Calculated properties

CsCr2F5 [P-62m]; r2SCAN+U; largest local moment 3.08 μ_B; saturation magnetization 0.00 T; energy advantage of parallel spin alignment over the best alternative arrangement -47 meV per magnetic atom
LaNi2In [Pmma]; r2SCAN meta-GGA; bulk modulus K 82 GPa
MnVO3 [R-3]; r2SCAN meta-GGA; mass density 4.93 g cm⁻³; formation energy ΔEcp relative to the most competing phases -2 meV atom⁻¹
LiFe(AsO4)(OH) [P-1]; r2SCAN+rVV10; formation energy per atom -1.65 eV per atom
Ti5Si3O [P63/mcm]; r2SCAN meta-GGA; bulk modulus K 173 GPa
thorium oxide sulfide [P4/nmm]; r2SCAN meta-GGA; mean atomic volume 17.9 Å3/atom [experiment: volume 17.66 Å³/atom (diffraction)]
Ta2O5 [C2/m]; r2SCAN meta-GGA; mass density 7.59 g cm⁻³; formation energy ΔEcp relative to the most competing phases 14 meV atom⁻¹; cohesive energy per atom 7.38 eV per atom [experiment: Ta2O5 (phase not stated): cohesive energy 7.16 eV per atom (atomization enthalpy at 298 K, from measured heats, thermochemical cycle); Ta2O5 (α, tetragonal): density 8.37 g/cm³]
K2PbO3 [Cmc21]; DFT (PBE); mass density 4.74 g cm⁻³; formation energy ΔEcp relative to the most competing phases -39 meV atom⁻¹; cohesive energy per atom 3.57 eV per atom
NaFeSb [P4/nmm]; r2SCAN+rVV10; total magnetic moment per atom 0.00 Bohr magnetons per atom
CsCl-type caesium bromide [Pm-3m]; HSEsol; formation energy per atom -1.93 eV per atom [experiment: formation enthalpy -405.8 kJ/mol (298 K)]
CsV3Sn4Sb [P6/mmm]; r2SCAN meta-GGA; formation energy per atom -0.18 eV per atom
BaLuCuS3 [Cmcm]; r2SCAN meta-GGA; shear modulus μ 35.3 GPa; elastic modulus 89 GPa
Rb2CaBr4 [I4/mmm]; r2SCAN+rVV10; mass density 3.31 g cm⁻³; formation energy ΔEcp relative to the most competing phases 38 meV atom⁻¹; cohesive energy per atom 3.52 eV per atom
Na3Cu2SiP3 [Pmmn]; r2SCAN+rVV10; total magnetic moment per atom 0.00 Bohr magnetons per atom
GdCoIn5 [P4/mmm]; r2SCAN meta-GGA; mass density 8.45 g cm⁻³; formation energy ΔEcp relative to the most competing phases 3 meV atom⁻¹; cohesive energy per atom 3.27 eV per atom; total DOS at the Fermi energy 0.33 per eV per atom
Na3ThCl7 [P63mc], start: r²SCAN; GW (G0W0 from r2SCAN); calculated E_gap 7.42 eV